crystal, symmetry, theory, remark, result, expt.
monoclinic TiBiO3Br, C2/m, optB86b-vdW, -, magnetic moment 0.00 μB per atom, -
monoclinic cobalt diantimonide, P21/c, r2SCAN, -, volume 20.1 Å³ per atom, -
rhombohedral KLuS2 (potassium lutetium sulfide), R-3m, r2SCAN+rVV10, -, density 4.74 g/cm³; energy above competing phases -198 meV/atom; cohesive energy 5.06 eV/atom, -
orthorhombic GeO (germanium monoxide), Pnma, HSE06, -, computed least direct gap 2.36 eV, -
MgPo, F-43m, HSE06, -, computed least direct gap 1.88 eV, -
Br|Ge3Si2|Br at −2% strain with 20×10¹² electrons per cm², -, r2SCAN, -, Stark shift of the gap 173 meV; capacitance-equivalent thickness 1.58 nm, -
ZrIr, Pm-3m, PBE, -, volume 18.1 Å³ per atom, volume 18.26 Å³/atom (diffraction)
"ZnTe, doped with 10^17 cm⁻³ Na, grown at 1000 °C with anion share 0.95", -, r2SCAN, "in holes, at the solubility limit", log10 of the doping limit per cm³ 19.46, -